## CsRbCaCl₄ (space group I4mm), biaxial ε∥ = +2.4%, (001) plane
MS2 results
cell volume per atom: 36 Å³ per atom

## ZnP₂ (space group P-3m1)
LDA results
cell volume per atom: 15 Å³ per atom
experiment: ZnP2 (P43212): volume 19.82 Å³/atom (diffraction)

## ZrS (space group P4/nmm)
r2SCAN-L results
cell volume per atom: 18 Å³ per atom
experiment: volume 19.88 Å³/atom (diffraction)

## PtAsS (space group Pmn2₁)
PBEsol results
cell volume per atom: 18 Å³ per atom

## NiZnAl (space group Imma)
PBEsol results
cell volume per atom: 15 Å³ per atom

## Ag3HF2 (space group P-3m1)
r2SCAN results
cell volume per atom: 13 Å³ per atom

## LiSnN (space group P63mc)
vdW-DF-cx results
cell volume per atom: 15 Å³ per atom

## AlB₃N₄ (space group P-4m2), biaxial ε∥ = +3.6%, (001) plane
LDA results
cell volume per atom: 7 Å³ per atom

## K2Cd2OSe2 (space group C2/m), -3% biaxial strain in the (010) plane
r2SCAN+rVV10 results
cell volume per atom: 24 Å³ per atom

## CsKH₂S₂ (space group Pm), biaxial ε∥ = -1%, (100) plane
PET-OMat-S (machine-learned potential) results
cell volume per atom: 29 Å³ per atom

## NaLaAuSb (space group F-43m)
PBEsol results
cell volume per atom: 26 Å³ per atom

## Ta₂Se (space group P4/nmm), +0.8% strain applied along the [100] axis
r2SCAN+D3(BJ) results
cell volume per atom: 19 Å³ per atom
experiment: unstrained Ta2Se (P4/nmm): volume 18.67 Å³/atom (diffraction)

## LiHfIrGe (space group F-43m)
PBEsol results
cell volume per atom: 15 Å³ per atom

## Sc₆Sn₂O (space group Fm-3m)
LDA results
cell volume per atom: 19 Å³ per atom

## MgSc₂Pd₃ (space group P4/mmm)
MS-PBEl results
cell volume per atom: 17 Å³ per atom

## CuRhO₂ (space group C2/m)
PET-OMAD-S (machine-learned potential) results
cell volume per atom: 12 Å³ per atom
experiment: CuRhO2 (R-3m): volume 11.71 Å³/atom (diffraction)

## CsCuSe (space group Cmcm), +1.2% strain applied along the [100] axis
MACE-MPA-0+D3(BJ) (machine-learned potential) results
cell volume per atom: 36 Å³ per atom

## Ra2SrSeS2 (space group C2/c)
r2SCAN results
cell volume per atom: 35 Å³ per atom

## orthorhombic SiS₂ (space group Ibam)
r2SCAN+D4 results
cell volume per atom: 24 Å³ per atom
experiment: volume 24.65 Å³/atom (diffraction)

## NbW₃RuC₅ (space group P3m1)
PBEsol results
cell volume per atom: 10 Å³ per atom

## LaCuSe₂ (space group C2/m)
r2SCAN results
cell volume per atom: 26 Å³ per atom
experiment: LaCuSe2 (P21/c): volume 23.06 Å³/atom (diffraction)

## Hg₂InAlI₄ (space group P1)
r2SCAN results
cell volume per atom: 40 Å³ per atom

## CdZn3Te3S (space group Amm2)
Stillinger-Weber (force field) results
cell volume per atom: 27 Å³ per atom

## GaAlNP (space group P3m1), -2.25% strain applied along the [11-20] axis
r2SCAN results
cell volume per atom: 15 Å³ per atom

## ilmenite-type SnTiO3 (space group R-3)
PET-MAD-S 1.6 (machine-learned potential) results
cell volume per atom: 16 Å³ per atom

## Zn2SiGePAs3 (space group P1)
r2SCAN results
cell volume per atom: 21 Å³ per atom

## Au₂AlBSe₄ (space group I-4)
r2SCAN results
cell volume per atom: 22 Å³ per atom

## TiMo3N4 (space group P-6m2)
PBEsol results
cell volume per atom: 10 Å³ per atom

## SiBr₄ (space group I-42m)
LDA results
cell volume per atom: 30 Å³ per atom
experiment: SiBr4 (P21/c): volume 33.91 Å³/atom (147 K, diffraction)

## Hf₂SnS₆ (space group P-3m1), at p = 0.5 GPa
PET-MAD-S 1.6+D3(BJ) (machine-learned potential) results
cell volume per atom: 22 Å³ per atom

## YAg₂In (space group I4/mmm)
LDA results
cell volume per atom: 20 Å³ per atom
experiment: YAg2In (Fm-3m): volume 20.66 Å³/atom (diffraction)

## B-V2O5 (space group C2/c), +1.5% biaxial strain in the (010) plane
r2SCAN+D3(BJ)-ATM results
cell volume per atom: 10 Å³ per atom
experiment: unstrained V2O5 (Pmmn): volume 12.91 Å³/atom (diffraction)